Simulation summary

SevenNet-l3i5 (machine-learned potential) gives PbSrIr$_2$O$_6$ in P$\bar{6}$m2 a lowest optical phonon at the zone centre (negative if imaginary) of -132.6 cm⁻¹.
PET-OMAD-S (machine-learned potential) gives Ge6S5Se in P-3m1 a lowest optical phonon at the zone centre (negative if imaginary) of -86.93 cm⁻¹.
SevenNet-l3i5 (machine-learned potential) gives CdHgSe$_2$ in P3m1 a volume of 30.4 Å³ per atom.
AM05 predicts that Cs$_2$SnCdI$_6$ in P4/m (biaxial ε$_∥$ = +1.5%, (100) plane) (remark: doubtful: it includes the strain energy of another functional's geometry) has an energy relative to the unstrained cell of 4.270 meV/atom.
PBEsol predicts that GeZrN$_2$ in P$\bar{6}$m2 has a volume of 12.4 Å³ per atom.
SevenNet-0 (machine-learned potential) predicts that TiMoCo6 in P4/mmm has a lowest optical phonon at the zone centre (negative if imaginary) of 99.77 cm⁻¹.
PET-OMat-S+D3(BJ) (machine-learned potential) predicts that AuGaBr$_4$ in C2/m has a lowest optical phonon at the zone centre (negative if imaginary) of -73.88 cm⁻¹.
MACE-MPA-0 (machine-learned potential) predicts that HfZrNb$_2$N$_4$ in Pmm2 has a lowest optical phonon at the zone centre (negative if imaginary) of 141.8 cm⁻¹.
PBE0 gives MgZnFe$_2$F$_{10}$ in C2 (remark: not the ground state) a calculated band gap of 5.24 eV.
GFN1-xTB (tight binding) predicts that Ga$_4$PN$_3$ in P$\bar{4}$3m (remark: without LO-TO splitting) has a top optical phonon of 409 cm⁻¹.
GW (G₀W₀@PBE) gives zinc-blende gallium(III) nitride in F$\bar{4}$3m (uniaxial strain ε = +3% along [111]) a calculated smallest direct gap of 2.292 eV. Experimentally, unstrained GaN (zincblende, F-43m) has a band gap of 3.3 eV (low temperature).
PBEsol gives Fe$_9$PtPd$_2$ in P4/mmm (biaxial ε$_∥$ = +1%, (001) plane) a lattice constant a of 3.721 Å, a lattice constant c of 10.86 Å, a density of 10.06 g/cm³, a mean distance to the nearest neighbour of 2.591 Å, a shortest distance from Fe to its first shell of neighbours of 2.588 Å and a longest distance from Fe to its first shell of neighbours of 2.631 Å.
HSE06 gives a sheet of cesium monoxide (Cs$_2$O) an ionization potential of 2.30 eV.
HSE06@PBE gives calcium hydride fluoride (CaHF) in F$\bar{4}$3m (in the CdHF lattice) a calculated band gap of 6.28 eV.
PBE predicts that In3GaTe2Se2 in F222 (remark: doubtful: the gap is so narrow that the bands may be crossed or inverted) has a calculated band gap of 0.02 eV.
CHGNet 0.3.0+D3(BJ) (machine-learned potential) gives W$_3$MoSe$_8$ in Pmm2 (biaxial ε$_∥$ = -2%, (010) plane) an energy relative to the unstrained cell of 12.85 meV/atom and a mean in-plane stress, positive in tension of -4.887 GPa.
PBE gives CuNi$_3$ in Pm$\bar{3}$m a net moment of 0.37 μB per atom.
revPBE+D3(BJ) gives a sheet of germanium carbide (GeC) (uniaxial strain of +1.6% parallel to the shortest primitive vector, no Poisson relaxation) an electron affinity of 2.63 eV.
PBE gives GaAl$_3$N$_4$ in R$\bar{3}$m (biaxial ε$_∥$ = -1.5%, (11$\bar{2}$0) plane) a calculated smallest direct gap of 3.790 eV. In experiments on GaAl3N4 (alloy, P63mc), the band gap is 5.2 eV (film, doped, 295 K, photoluminescence).
CHGNet 0.3.0+D3(BJ) (machine-learned potential) gives α-LiAlO2 in R-3m (+0.8% uniaxial strain along [1-100]) a volume of 8.1 Å³ per atom. As measured, unstrained LiAlO2 (P41212) has a volume of 10.52 Å³/atom (diffraction).
PET-OMat-S (machine-learned potential) gives MnPd6Ni5 in P4/mmm a shear modulus (Hill average) of 74.22 GPa, a Young's modulus (Hill average) of 193.9 GPa, an elastic constant C11 of 284.7 GPa, an elastic constant C12 of 87.45 GPa, an elastic constant C13 of 136.1 GPa and an elastic constant C33 of 212.4 GPa.
PBE predicts that Sr$_3$Ti$_2$SnO$_9$ in P4/mmm has an energy of formation of -2.82 eV per atom.
HSE06@PBE gives Li2BiNbO6 in R-3 (+1% biaxial strain in the (0001) plane, other dimensions held) a calculated smallest direct gap of 2.837 eV.
PBE gives Cd$_2$Zn$_6$S$_6$TeSe in Pm a calculated band gap of 0.66 eV.
r2SCAN gives zinc-blende zirconium monocarbide an energy of formation of -0.46 eV per atom. Experimentally, ZrC (Fm-3m) has a formation enthalpy of -47.8 kcal/mol.
optB86b-vdW gives ZrN in P-6m2 a volume of 12.3 Å³ per atom. When ZrN (Fm-3m) is measured, the volume is 11.99 Å³/atom (diffraction).
r2SCAN gives copper(II) oxide (CuO) in P4$_2$/mmc a volume of 10.8 Å³ per atom. Experimentally, CuO (C2/c) has a volume of 10.13 Å³/atom (diffraction).
mBJ predicts that KLiTa$_2$O$_6$ in R3 has a calculated band gap of 4.17 eV.
PBE+U gives Gd$_3$MnGaS$_7$ in P6$_3$ a largest spin moment on one atom of 6.870 μB.
SCAN predicts that strontium cobalt tungstate (Sr2CoWO6) in No. 225 has a density of states within about 0.2 eV of the Fermi level of 0.446 states/eV per atom, a spin polarisation near the Fermi level of -100 % and a largest spin moment on one atom of 2.703 μB. Experimentally, Sr2CoWO6 (P21/c) has an ordered moment of 2.35 μB (powder, for Co, 4 K, neutron diffraction).
vdW-DF-C09 predicts that SrCaRu$_2$O$_6$ in I$\bar{4}$2m has a calculated band gap of 0.00 eV.
PBE+D3(BJ) predicts that Ge$_5$SSe$_9$ in P3m1 has a density of states within about 0.4 eV of the Fermi level of 0.287 states/eV per atom.